Computed values

crystal; space group; experiment; functional; remark; volume [Å³/atom]
Ca2PdCuP2; Amm2; -; PBEsol; -; 18.8
NbNiSi; Pnma; -; r²SCAN; -; 13.4
YScCu; P4/nmm; -; PBEsol; -; 21.8
GeCr2VSe2S4; P1; -; MACE-MPA-0 (machine-learned potential); -; 18.9
SrGeF; C2/m; -; PBEsol; -; 20.5
D019 WIr3; P63/mmc; volume = 14.35 Å³/atom (diffraction); r²SCAN; -; 14.5
Hf4TiMoSi4; P4/m; -; PBEsol; -; 16.5
Ca2ScOsO6; P21/c; -; r²SCAN; not the ground state; 11.9
Ca4As7P; Cm; -; r²SCAN; -; 22.7
Ga6Al4P8SbAs; Pm; -; GFN1-xTB (tight binding); -; 22.7
Rb2TiBr6; Fm-3m; -; r²SCAN; -; 32.6
Sn2PbGe2STe4; P1; -; LDA; -; 27.7